DFT results

HSE06 predicts that rhombohedral AgCNS [#160] (ε_[11̄00] = +0.5%, uniaxial) has a theoretical band-gap energy of 3.39 eV. As measured, AgCNS (C2/c) has a band gap of 3.4 eV (powder, nanostructure, diffuse reflectance).

vdW-DF-cx gives Sn2GeSi7 [Imm2] (remark: doubtful: the gap is so narrow that the bands may be crossed or inverted) a theoretical band-gap energy of 0.10 eV.

DSH gives monoclinic CsRb₂InBr₂Cl₂ [#10] a theoretical band-gap energy of 5.74 eV.

mTASK predicts that thortveitite-type Sc₂Ge₂O₇ (ε_biax = +3% in the (100) plane) has a theoretical band-gap energy of 5.83 eV.

LDA gives Ti₂AlN MAX phase (ε_[11̄00] = +1%, uniaxial) a theoretical band-gap energy of 0.00 eV. In the lab, unstrained Ti2AlN (MAX phase, P63/mmc) shows a band gap of 0 eV (a metal, no gap).

HSE06 predicts that tetragonal Co₂Ni₃Ag [#123] (biaxially strained by +1.5% in the (001) plane, cell otherwise fixed) has a theoretical band-gap energy of 0.00 eV.

HSE06 predicts that rhombohedral Cd₂Mg₃S₂Te₃ [#160] has a theoretical band-gap energy of 1.49 eV.

HSE06 gives rhombohedral YInCO [#166] a theoretical band-gap energy of 1.26 eV.